Computed values

crystal & space group & system & functional & remark & result & observed \\
\hline
RuTi2NbN4 & R3m & - & SevenNet-0 (machine-learned potential) & without LO-TO splitting & maximum zone-center phonon frequency (no LO-TO splitting) 599 cm^-1 & - \\
In2GeS & Pmn21 & at 3 GPa & PBEsol & - & atomic volume 25.9 A^3/atom & - \\
Ir-Mg-Zn-Ti compound Ir4MgZnTi2 & I4/mmm & - & r2SCAN & - & computed band gap 0.00 eV & - \\
iron palladium fluoride (FePdF6) & R-3 & - & MVS & - & magnetic moment per atom 0.50 μB per atom & - \\
barium rhodium oxide (BaRh2O6) & P-31m & - & HSE06 & doubtful: it includes the strain energy of another functional's geometry & formation enthalpy -1.11 eV atom⁻¹ & - \\
cubic perovskite TiSrO3 & - & +4.5% shear, axes [001] and [110] & SOGGA11-X & - & computed lowest direct band-gap energy E_dir 5.638 eV; median photon energy hν for optical transitions 10.71 eV & unstrained TiSrO3 (cubic perovskite, Pm-3m): smallest direct gap = 3.75 eV (Γ-Γ) \\
C2H8ClN5O & P-1 & - & PET-OMAD-S+D3(BJ) (machine-learned potential) & - & atomic volume 9.2 A^3/atom & volume = 9.67 Å³/atom (120 K, diffraction) \\
Pd-Li compound Pd5Li & Cmmm & - & r2SCAN & - & atomic volume 14.5 A^3/atom & - \\